First-principles data

PBEsol predicts that La2NiO4 (Fmmm) (+1.2% biaxial strain in the (110) plane) has a maximum first-shell bond length around nickel of 1.912 Å and a strain along the (110) plane normal of -1.300 %. r2SCAN gives Pd₆AlBBi (P-6, No. 174) a unit-cell parameter a of 7.065 Å, a unit cell dimension c of 3.131 Å, a crystal density of 10.86 g/cm3, an average nearest-neighbor distance of 2.416 Å, a min. Pd–1NN distance of 2.240 Å and a maximum first-shell bond length around palladium of 2.496 Å. SevenNet-l3i5 (machine-learned potential) gives Ga5AlN5P (Cm) a VRH shear modulus G of 65.22 GPa, an aggregate Young's modulus Y (VRH) of 168.5 GPa, a Poisson's ratio from the Hill-averaged bulk and shear moduli of 0.292, a H_V (empirical estimate) of 9.848 GPa, a polycrystalline longitudinal elastic wave velocity v_l of 6.556 km/s and a S-wave velocity of the polycrystalline material of 3.554 km/s. PET-OMAD-S (machine-learned potential) predicts that BaSrBi6 (P4/mmm) has a minimum optical phonon frequency ω_min at the Γ point (imaginary modes negative) of 37.17 cm-1. PET-OMAD-S (machine-learned potential) predicts that ordered ZnS₀.₇₅Se₀.₂₅ (R-3m, No. 166) (P = 1.5 GPa) has an atomic volume of 16.1 Å³/atom. PBE gives Pd₂AuBi (Fm-3m, No. 225) a C44 of 41.24 GPa and a Poisson's ratio from the Hill-averaged bulk and shear moduli of 0.404. LDA predicts that ordered Ta₀.₆Nb₀.₄C (C2/m, No. 12) has a DOS near E_F (about ±0.2 eV) of 0.324 states/eV per atom. PBEsol predicts that GaAlO₃ (Cm, No. 8) (-1.5% equibiaxial strain in (001)) has a calculated direct band gap of 3.436 eV. Experiment gives GaAlO3 (alloy, R-3c) a band gap of 6.45 eV (film, XPS energy-loss onset).